Crystal	Symmetry	Case	Functional	Remark	E<sub>vac</sub> − E<sub>VBM</sub> [eV]	experiment
(11-20)-oriented wurtzite ZnTe surface	P6<sub>3</sub>mc, #186	t<sub>film</sub> = 8.6 Å	PBEsol	-	5.36	ZnTe (F-43m): ionisation energy = 5.79 eV
(110)-oriented rocksalt MgO surface	-	t<sub>film</sub> = 6.0 Å	PBE	-	4.74	MgO (Fm-3m): ionisation energy = 9.1 eV (UPS)
(100)-oriented LiSiNO surface	Pca2<sub>1</sub>, #29	t<sub>film</sub> = 10.4 Å	rev-vdW-DF2	-	6.20	-
(100)-oriented GeSiO<sub>4</sub> surface	Cmmm, #65	t<sub>film</sub> = 6.1 Å	PBE	-	8.16	-
(100)-oriented Hg<sub>5</sub>Se<sub>2</sub>Te<sub>3</sub> surface	Imm2, #44	t<sub>film</sub> = 4.6 Å	revPBE+D3	-	5.11	-
Zr<sub>2</sub>TiS<sub>3</sub>Se<sub>3</sub>	R3, #146	atomically thin sheet, 1 monolayer	LDA	doubtful	5.83	-
(11-20)-oriented KNbS<sub>2</sub> surface	P6<sub>3</sub>/mmc, #194	t<sub>film</sub> = 6.8 Å	PBE	-	2.13	-
(10-10)-oriented AlIn<sub>5</sub>N<sub>6</sub> surface	P31m, #157	t<sub>film</sub> = 10.5 Å	HSE06@PBE	-	6.03	-
SiGe3	Imm2	(010) surface, 13.1 Å film, hydrogen-capped	PBEsol	-	4.27	-
(110)-oriented Si-I surface	-	H-capped slab of thickness 15.4 Å	revTPSS	-	4.72	-
In2GaPAs2	Imm2	(100) surface, 4.2 Å film	PBE	-	5.22	-
(001)-oriented theta-Al<sub>2</sub>O<sub>3</sub> surface	-	t<sub>film</sub> = 16.5 Å	PBE	-	6.55	-
PtSe<sub>2</sub>	-	atomically thin sheet	PBE	-	5.68	-
stishovite (SiO2)	P42/mnm	(100) surface, 4.2 Å film	PBE	-	9.14	SiO2 (amorphous): ionisation energy = 9.4 eV
(010)-oriented Zn<sub>2</sub>SSe surface	Cm, #8	t<sub>film</sub> = 5.8 Å	PBE	-	5.70	-
(100)-oriented ScIn<sub>2</sub>N<sub>3</sub> surface	Cmc2<sub>1</sub>, #36	t<sub>film</sub> = 5.3 Å	r2SCAN	-	5.27	-
CsCaBr3	P63/mmc	(10-10) surface, 13.4 Å film	LDA	-	6.34	-
(110)-oriented B1 NaI surface	-	t<sub>film</sub> = 11.3 Å	PBEsol	-	5.56	NaI (Fm-3m): ionisation energy = 7.26 eV (photoelectric threshold)
HfZrTiSe<sub>6</sub>	R3, #146	atomically thin sheet, 1 monolayer	PBE+D3(BJ)	-	5.26	-
CdCl<sub>2</sub>	R-3m, #166	atomically thin sheet, 3-layer slab	PBEsol+D3	-	8.07	-
Hf<sub>4</sub>S<sub>3</sub>Se<sub>5</sub>	-	atomically thin sheet	PBE	-	5.71	-
GaAlN2	Pmn21	(100) surface, 9.5 Å film	LDA	-	6.15	-
TiWO5	Pmn21	(100) surface, 3.8 Å film	PBE	-	6.56	-
(001)-oriented tetragonal BaO<sub>2</sub> surface	-	t<sub>film</sub> = 6.9 Å	MS2	-	4.56	-
2H-WTe2	P63/mmc	sheet, 4 layers	PBE+rVV10L	-	4.65	-
Pb6S3Se2Te	C2/m	(100) surface, 19.2 Å film	HSE06@PBE	-	4.58	-
(11-20)-oriented Pb<sub>4</sub>GeSeTe<sub>4</sub> surface	R3m, #160	t<sub>film</sub> = 8.8 Å	MS2	-	4.77	-
rutile TiO2	P42/mnm	(100) surface, 4.6 Å film	WC	-	7.99	TiO2 (P42/mnm): ionisation energy = 7.36 eV (single crystal, (001) face, photoelectron spectroscopy)
In2AlAsSb2	Imm2	(010) surface, 13.2 Å film	HSE06@PBE	-	4.82	-
(110)-oriented PbSnTe<sub>2</sub> surface	P4/mmm, #123	t<sub>film</sub> = 13.0 Å	PW91	-	4.40	-
GeCrTe3	-	sheet	PBEsol	-	5.02	-
PtS<sub>2</sub>	P-3m1, #164	atomically thin sheet, 2-layer slab	LDA	-	5.60	-